MgZnO2 (P3m1), 2 + 2 superlattice by PBE => mass density 4.112 g cm⁻³, average distance from each atom to its closest neighbor 1.996 Å, lattice parameter along the a axis 3.298 Å, lattice parameter c 10.44 Å, average nearest-neighbor distance around Zn (CN = 4) 2.008 Å, average nearest-neighbor distance around Mg (CN = 4) 1.991 Å
CoPtNi2Cu2 (P3m1), 2 + 2 superlattice by PBEsol => mass density 11.75 g cm⁻³, average distance from each atom to its closest neighbor 2.473 Å, lattice parameter along the a axis 2.574 Å, lattice parameter c 24.56 Å, average nearest-neighbor distance around Co (CN = 12) 2.517 Å, average nearest-neighbor distance around Pt (CN = 12) 2.610 Å
Bi$_2$ScAlO$_6$ (R3m), superlattice, 2/2 stacking by PBEsol => mass density 7.667 g cm⁻³, average distance from each atom to its closest neighbor 1.990 Å, lattice parameter along the a axis 5.567 Å, lattice parameter c 28.36 Å, average nearest-neighbor distance around Al (CN = 6) 1.944 Å, average nearest-neighbor distance around Sc (CN = 6) 2.073 Å
Pt$_3$Sn$_2$TeS (R3m) by PBE => mass density 10.36 g cm⁻³, average distance from each atom to its closest neighbor 2.517 Å, lattice parameter along the a axis 6.239 Å, lattice parameter c 14.01 Å, average nearest-neighbor distance around Sn (CN = 6) 3.020 Å
ordered Mg$_2$Si$_{0.5}$Ge$_{0.5}$ (P4/mmm), superlattice, 1/1 stacking by r2SCAN => mass density 2.579 g cm⁻³, average distance from each atom to its closest neighbor 2.744 Å, lattice parameter along the a axis 4.485 Å, lattice parameter c 6.337 Å, average nearest-neighbor distance around Ge (CN = 8) 2.748 Å, average nearest-neighbor distance around Si (CN = 8) 2.743 Å
CdAlGaS$_4$ (P2), superlattice, 2/2 stacking by PBE => mass density 3.420 g cm⁻³, average distance from each atom to its closest neighbor 2.327 Å, lattice parameter along the a axis 5.637 Å, lattice constant b 10.30 Å, lattice parameter c 5.640 Å, lattice angle β of the conventional cell 90.00 °
platinum (Pt) by PBE => mass density 20.74 g cm⁻³, average distance from each atom to its closest neighbor 2.806 Å, lattice parameter along the a axis 3.968 Å, average nearest-neighbor distance around Pt (CN = 12) 2.806 Å; vs experiment: density 21450 kg/m³ (cubic, 293 K), a = 3.92 Å (fcc)
NaAgO (P$\bar{4}$2m), superlattice, 2/2 stacking by r2SCAN => mass density 4.282 g cm⁻³, average distance from each atom to its closest neighbor 2.086 Å, lattice parameter along the a axis 4.907 Å, lattice parameter c 9.461 Å, average nearest-neighbor distance around Ag (CN = 2) 2.063 Å, average nearest-neighbor distance around Na (CN = 2) 2.158 Å
Li2MgAg (Pmmm), 3 + 3 superlattice by PBE => mass density 3.355 g cm⁻³, average distance from each atom to its closest neighbor 2.832 Å, lattice parameter along the a axis 3.930 Å, lattice constant b 4.278 Å, lattice parameter c 12.90 Å, average nearest-neighbor distance around Mg (CN = 8) 2.943 Å
ordered Al$_{0.5}$Ga$_{0.5}$N (Pmm2), superlattice, 3/3 stacking by PBE => mass density 4.623 g cm⁻³, average distance from each atom to its closest neighbor 1.922 Å, lattice parameter along the a axis 3.163 Å, lattice constant b 9.498 Å, lattice parameter c 4.473 Å, average nearest-neighbor distance around Al (CN = 4) 1.914 Å
NaAgCl2 (P4/nmm), 2 + 2 superlattice by r2SCAN => mass density 3.896 g cm⁻³, average distance from each atom to its closest neighbor 2.774 Å, lattice parameter along the a axis 3.929 Å, lattice parameter c 11.14 Å, average nearest-neighbor distance around Ag (CN = 6) 2.777 Å, average nearest-neighbor distance around Na (CN = 6) 2.785 Å
1T-HfS2 (P-3m1) by PBE+D3(BJ) => mass density 6.243 g cm⁻³, average distance from each atom to its closest neighbor 2.536 Å, lattice parameter along the a axis 3.598 Å, lattice parameter c 5.755 Å, average nearest-neighbor distance around Hf (CN = 6) 2.536 Å; vs experiment: density 6.03 g/cm³, a = 3.632 Å (CdI2 type)
Mg$_6$SSe$_5$ (Cm) by r2SCAN => mass density 3.101 g cm⁻³, average distance from each atom to its closest neighbor 2.521 Å, lattice parameter along the a axis 7.214 Å, lattice constant b 12.50 Å, lattice parameter c 7.214 Å, lattice angle β of the conventional cell 109.4 °
ordered ZnSe$_{0.5}$S$_{0.5}$ (P3m1), superlattice, 4/4 stacking by PBE => mass density 4.590 g cm⁻³, average distance from each atom to its closest neighbor 2.403 Å, lattice parameter along the a axis 3.951 Å, lattice parameter c 25.88 Å, average nearest-neighbor distance around S (CN = 4) 2.388 Å, average nearest-neighbor distance around Se (CN = 4) 2.457 Å
Ga$_2$AlInN$_2$As$_2$ (P3m1), superlattice, 1/1 stacking by PBE => mass density 5.178 g cm⁻³, average distance from each atom to its closest neighbor 2.175 Å, lattice parameter along the a axis 3.671 Å, lattice parameter c 12.62 Å, mean Al NN distance 1.904 Å, mean In NN distance 2.165 Å
NbWCN (Pmm2) by r2SCAN => mass density 11.78 g cm⁻³, average distance from each atom to its closest neighbor 2.209 Å, lattice parameter along the a axis 2.855 Å, lattice constant b 2.937 Å, lattice parameter c 10.18 Å, average nearest-neighbor distance around Nb (CN = 6) 2.227 Å
ordered AlSb$_{0.5}$As$_{0.5}$ (Pmm2), superlattice, 3/3 stacking by PBE => mass density 3.892 g cm⁻³, average distance from each atom to its closest neighbor 2.549 Å, lattice parameter along the a axis 4.232 Å, lattice constant b 12.75 Å, lattice parameter c 5.948 Å, average nearest-neighbor distance around Sb (CN = 4) 2.664 Å
TaWCN (P3m1), 1 + 1 superlattice by LDA => mass density 13.00 g cm⁻³, average distance from each atom to its closest neighbor 1.963 Å, lattice parameter along the a axis 3.099 Å, average nearest-neighbor distance around N (CN = 4) 2.056 Å, average nearest-neighbor distance around C (CN = 4) 2.028 Å
Cs$_2$CdPbCl$_6$ (Fm$\bar{3}$m) by PBEsol => mass density 4.194 g cm⁻³, average distance from each atom to its closest neighbor 2.865 Å, lattice parameter along the a axis 10.81 Å, average nearest-neighbor distance around Cl (CN = 2) 2.703 Å
TaVNb$_2$As$_2$P$_2$ (Pmn2$_1$), superlattice, 2/2 stacking by PBEsol => mass density 8.321 g cm⁻³, average distance from each atom to its closest neighbor 2.472 Å, lattice parameter along the a axis 3.366 Å, lattice constant b 6.617 Å, lattice parameter c 11.28 Å, average nearest-neighbor distance around Ta (CN = 6) 2.556 Å
Ta$_2$W$_2$Se$_7$S (Cm), superlattice, 1/1 stacking by PBE+D3(BJ) => mass density 8.954 g cm⁻³, average distance from each atom to its closest neighbor 2.529 Å, lattice parameter along the a axis 25.91 Å, lattice constant b 3.335 Å, lattice parameter c 5.788 Å, lattice angle β of the conventional cell 102.9 °
In2GaAs2Sb (P3m1) by PBEsol => mass density 5.558 g cm⁻³, average distance from each atom to its closest neighbor 2.584 Å, lattice parameter along the a axis 4.308 Å, lattice parameter c 10.62 Å, average nearest-neighbor distance around As (CN = 4) 2.593 Å
WVSe$_2$Te$_2$ (P3m1) by PBE+D3(BJ) => mass density 8.304 g cm⁻³, average distance from each atom to its closest neighbor 2.573 Å, lattice parameter along the a axis 3.396 Å, lattice parameter c 12.98 Å, average nearest-neighbor distance around Se (CN = 3) 2.508 Å
LiGaO2 (P3m1) by PBEsol => mass density 4.182 g cm⁻³, average distance from each atom to its closest neighbor 1.837 Å, lattice parameter along the a axis 3.119 Å, lattice parameter c 5.122 Å, average nearest-neighbor distance around Li (CN = 4) 1.934 Å; vs experiment: LiGaO2 (orthorhombic, class 2mm, Pna21): density 4.19 g/cm³
CoRh (P4/nmm), 4 + 4 superlattice by PBE => mass density 10.68 g cm⁻³, average distance from each atom to its closest neighbor 2.547 Å, lattice parameter along the a axis 2.665 Å, lattice parameter c 14.17 Å, average nearest-neighbor distance around Co (CN = 12) 2.552 Å, average nearest-neighbor distance around Rh (CN = 12) 2.676 Å
MoWRu$_4$Co$_2$ (P$\bar{6}$m2), superlattice, 2/2 stacking by PBE => mass density 12.11 g cm⁻³, average distance from each atom to its closest neighbor 2.611 Å, lattice parameter along the a axis 2.731 Å, lattice parameter c 34.06 Å, average nearest-neighbor distance around Mo (CN = 12) 2.725 Å, average nearest-neighbor distance around W (CN = 12) 2.732 Å
Fe$_2$Co$_4$MnNi (P4/mmm), superlattice, 1/1 stacking by PBEsol (remark: doubtful) => mass density 9.097 g cm⁻³, average distance from each atom to its closest neighbor 2.455 Å, lattice parameter along the a axis 3.484 Å, lattice parameter c 6.934 Å, average nearest-neighbor distance around Ni (CN = 12) 2.463 Å, average nearest-neighbor distance around Mn (CN = 12) 2.456 Å
wurtzite mercury(II) selenide by PBEsol => mass density 7.980 g cm⁻³, average distance from each atom to its closest neighbor 2.661 Å, lattice parameter along the a axis 4.348 Å, lattice parameter c 7.106 Å, average nearest-neighbor distance around Hg (CN = 4) 2.663 Å; vs experiment: HgSe (sphalerite, F-43m): density 8.25 g/cm³
Zn$_4$P$_2$IBr (P3m1), superlattice, 2/2 stacking by PBE+D3(BJ) => mass density 4.534 g cm⁻³, average distance from each atom to its closest neighbor 2.386 Å, lattice parameter along the a axis 4.012 Å, lattice parameter c 27.86 Å, average nearest-neighbor distance around I (CN = 3) 2.771 Å, average nearest-neighbor distance around Br (CN = 3) 2.653 Å
Ag$_5$CuInSn (Pm), superlattice, 2/2 stacking by PBE => mass density 9.403 g cm⁻³, average distance from each atom to its closest neighbor 2.915 Å, lattice parameter along the a axis 5.167 Å, lattice constant b 5.990 Å, lattice parameter c 9.544 Å, lattice angle β of the conventional cell 90.07 °
Cu$_3$Se$_2$ (P4mm) by PBEsol => mass density 7.143 g cm⁻³, average distance from each atom to its closest neighbor 2.427 Å, lattice parameter along the a axis 3.780 Å, lattice parameter c 5.670 Å, average nearest-neighbor distance around Se (CN = 5) 2.487 Å; vs experiment: Cu3Se2 (umangite, P-421m): density 6.59 g/cm³ (X-ray density)
Mo2AsPO (P2/m), 1 + 1 superlattice by PBEsol => mass density 6.170 g cm⁻³, average distance from each atom to its closest neighbor 2.086 Å, lattice parameter along the a axis 6.983 Å, lattice constant b 3.117 Å, lattice parameter c 8.366 Å, lattice angle β of the conventional cell 112.0 °